Computed values

We ran r2SCAN+rVV10 on Sn20Te9S30Cl20 (space group P1, #1) and found that its density is 3.85 g/cm³, its energy above competing phases is 29 meV/atom and its cohesive energy is 3.31 eV/atom.
We ran r²SCAN on CdP2 (space group I4122) (temperature: 300) and found that its lattice thermal conductivity along c at 300 K by the Boltzmann equation in r2SCAN is 6.95 W/(m K). Experiment gives CdP2 (P43212) a thermal conductivity of 15 W/(m K) (single crystal, 300 K).
We ran Boltzmann equation in PET-MAD, on a structure that the potential relaxed and DFT didn't on Ge3As2 (space group C2/m, #12) (temperature: 300) and found that its mean lattice thermal conductivity at 300 K by the Boltzmann equation in a learned potential is 15.23 W/(m K), its lattice thermal conductivity in its best direction at 300 K by the Boltzmann equation in a learned potential is 25.53 W/(m K), its lattice thermal conductivity in its worst direction at 300 K by the Boltzmann equation in a learned potential is 7.98 W/(m K), its ratio of the best direction's lattice thermal conductivity to the worst's at 300 K by the Boltzmann equation in a learned potential is 3.20, its mean lattice thermal conductivity with one isotope of each element at 300 K by the Boltzmann equation in a learned potential is 16.08 W/(m K) and its mean width of the phonons, as a share of their frequency, at 300 K by the Boltzmann equation in a learned potential is 0.56 %.
When SmPN2 (space group Pmmn) is calculated with G0W0@r2SCAN (remark: 4f levels left out), the least direct gap by G0W0 from r2SCAN is 3.29 eV and the excess of the least direct gap over the band gap by G0W0 from r2SCAN is 1.04 eV.
When YTaRu3OsSn2 (space group R3m) is calculated with r²SCAN, the density is 12.35 g/cm³, the cohesive energy is 6.10 eV/atom and the states at Fermi level is 0.022 per eV per atom.
We ran r2SCAN+rVV10 on Cd2PI (space group Pna2_1, #33) and found that its density is 5.03 g/cm³, its energy above competing phases is 5 meV/atom and its cohesive energy is 2.27 eV/atom.
We ran GGA-PBEsol on the (10-14) surface of SrLa2Si2S2 (space group R-3m) and found that its work function is 3.21 eV.
We ran r2SCAN+rVV10 on CdSnS (space group Pmn2_1, #31) and found that its formation energy is -0.43 eV per atom.